Simulation summary

formula & space group & system & method & remark & result & experiment \\
\hline
MoRuSiGe & Pmm2, no. 25 & - & MS2 & - & calculated bandgap 0.00 eV & - \\
Ta4WS8 & P-3m1, no. 164 & - & DFT-PBE & - & electronic density of states near the Fermi level (within about 0.4 eV) 0.463 states/eV per atom & - \\
GeS & - & nanosheet & PBE+D3(BJ) & - & electron affinity χ 3.26 eV & - \\
Ti3Ta3Ru4Cu2 & P-3m1, no. 164 & ε_biax = +1.2% in the (0001) plane & PET-OMAD-S (machine-learned potential) & - & E_strained − E_unstrained 4.045 meV/atom; average in-plane stress (tensile positive) 3.648 GPa & - \\
Nb2CN & R-3m, no. 166 & - & LDA (VWN) & doubtful: it includes the strain energy of another functional's geometry & energy difference ΔE with respect to the P4/mmm ordered configuration -22.33 meV/atom & - \\
Mg2ZrO4 & Imma, no. 74 & - & rigid-ion Morse (force field) & - & shear modulus (VRH average) 60.99 GPa; Young's modulus (Voigt–Reuss–Hill average) 160.5 GPa; VRH Poisson's ratio 0.316; polycrystalline longitudinal sound velocity 7.503 km/s; aggregate shear-wave velocity VS 3.893 km/s; elastic Debye temperature θD 566.4 K & - \\
AlB3N3As & P3m1 & - & r2SCAN+D3(BJ) & - & electronic density of states near the Fermi level (within about 0.2 eV) 0.197 states/eV per atom & - \\
CaMg9Co2 & P6/mmm, no. 191 & - & DFT-PBEsol & - & a 8.776 Å; unit-cell parameter c 3.949 Å; density 2.374 g/cm3; nearest-neighbor distance averaged over all atoms 2.714 Å & - \\
Lu3CuS3Te2 & P-62m, no. 189 & +3% (10-10) biaxial strain, out-of-plane dimension fixed & PBEsol+D3 & - & hole eff. mass (directional harmonic avg.) 0.743 m_0 & - \\
La2Ti2O7 pyrochlore & - & +3% (110) biaxial strain, out-of-plane dimension fixed & DFT (r2SCAN) & - & calculated bandgap 3.07 eV & unstrained La2Ti2O7 (P21): optical gap 4.0 eV \\
ZrPtSSe3 & P3m1, no. 156 & - & rev-vdW-DF2 & - & ΔHf -0.96 eV/atom & - \\
GeSc2Se2Te2 & Imm2, no. 44 & - & DFT-PBE & doubtful: the gap is so narrow that the bands may be inverted & electron effective mass 0.45 m_0 & - \\
YTaO4 & P-4m2, no. 115 & under an applied pressure of 2.5 GPa & DFT-PBEsol & - & a 3.544 Å; unit-cell parameter c 5.301 Å; density 8.324 g/cm3; nearest-neighbor distance averaged over all atoms 2.096 Å; ⟨d⟩ from the Y site to its 4 NNs 2.169 Å & YTaO4 (phase not stated) at ambient pressure: density 7.5 g/cm³ (Nb-activated phosphor) \\
MgSnN2 & P3m1 & - & MACE-MPA-0+D3(BJ) (machine-learned potential) & without LO-TO splitting & highest-frequency Γ mode without LO–TO splitting 643 1/cm & - \\
L10 FePt & P4/mmm & -0.5% biaxial strain in the (001) plane & MEAM (force field) & without LO-TO splitting & highest-frequency Γ mode without LO–TO splitting 224 1/cm & - \\
VTiO3 & Pm-3m & at 4 GPa & PBE+rVV10L & - & net magnetization 0.60 Bohr magnetons per atom & - \\
Te & Pm-3m, no. 221 & sheared by +3.38% between the [100] and [001] axes & DFT (LDA) & - & electronic density of states near the Fermi level (within about 0.2 eV) 0.538 states/eV per atom; Fermi velocity averaged over the Fermi surface 16.25 10⁵ m/s; E_strained − E_unstrained 0.070 meV/atom; stress in shear 0.082 GPa & - \\
InGa3P4 & R3m & +1.5% biaxial strain in the (0001) plane & GFN1-xTB (tight binding) & - & E_strained − E_unstrained 4.526 meV/atom; average in-plane stress (tensile positive) 2.043 GPa & - \\
Nd2CuO4 & I4/mmm, no. 139 & ε_[100] = +4.5%, uniaxial & LDA (VWN) & - & electronic density of states near the Fermi level (within about 0.2 eV) 3.026 states/eV per atom; spin polarization around the Fermi energy 97.46 %; largest single-site spin moment (m_max) 2.841 Bohr magnetons & Nd2CuO4 (I4/mmm): ordered moment 1.3 μB (for Nd, roughly, at 0.4 K, by neutron scattering, on a single crystal) \\
Si2N2O & Cmc21 & +1.2% biaxial strain in the (010) plane & DFT-PBEsol & - & a 9.038 Å; cell parameter along the b axis 5.488 Å; unit-cell parameter c 4.926 Å; density 2.723 g/cm3; nearest-neighbor distance averaged over all atoms 1.678 Å; shortest Si–X distance (X in the first shell) 1.640 Å & Si2N2O (Cmc21): a = 8.872, b = 5.492, c = 4.849 Å (diffraction, on the paper's own axes); unstrained Si2N2O (sinoite, Cmc21): density 2.84 g/cm³ \\
Ga4AlN5 & R-3m, no. 166 & - & PET-MAD-S 1.6 (machine-learned potential) & without LO-TO splitting & highest-frequency Γ mode without LO–TO splitting 709 1/cm & - \\
MnBi2Te4 & - & nanosheet, biaxial strain ε∥ = +3% & SevenNet-l3i5 (machine-learned potential) & - & E_strained − E_unstrained 7.759 meV/atom; mean normal membrane stress (tension positive) 1.758 N/m & - \\
InGa2AlAs4 & P-4m2 & -1.2% uniaxial strain along [100] & GFN1-xTB (tight binding) & without LO-TO splitting & highest-frequency Γ mode without LO–TO splitting 334 1/cm & - \\
MnSnCl6 & R3, no. 146 & - & rev-vdW-DF2 & - & density 3.175 g/cm3; nearest-neighbor distance averaged over all atoms 2.480 Å; a 6.322 Å; unit-cell parameter c 17.51 Å; ⟨d⟩ from the Sn site to its 6 NNs 2.475 Å & - \\